Simulation summary

crystal & symmetry & system & theory & remark & theoretical band gap [eV] & expt. \\
\hline
tin ditelluride (SnTe₂) & P3̄m1 & - & r2SCAN+SOC & - & 0.00 & - \\
trigonal tellurium & - & +1.5% uniaxial strain along [11-20], other dimensions held & PBE+rVV10L & doubtful: the gap is so narrow that the bands may be crossed or inverted & 0.07 & unstrained Te (P3121): band gap = 0.33 eV \\
Pb4Sn2S4TeSe & Amm2 & - & HSEsol & - & 1.18 & - \\
CdCa₃O₄ & Cmmm & -1% uniaxial strain along [100] & GW (G₀W₀@PBEsol) & - & 4.21 & - \\
ordered Sn₀.₂Si₀.₈C & P3m1 & +0.75% biaxial strain in the (0001) plane & HSE06@PBE & - & 1.79 & - \\
lead monoxide (PbO) & - & nanosheet, +1.5% biaxial strain in its plane & DFT-PBE & - & 2.26 & - \\
GeHfO₃ & Pm3̄m & - & PBE0 & - & 3.31 & - \\
ZrTa2WC4 & Cmmm & +3% biaxial strain in the (010) plane, other dimensions held & DFT-PBEsol & - & 0.00 & - \\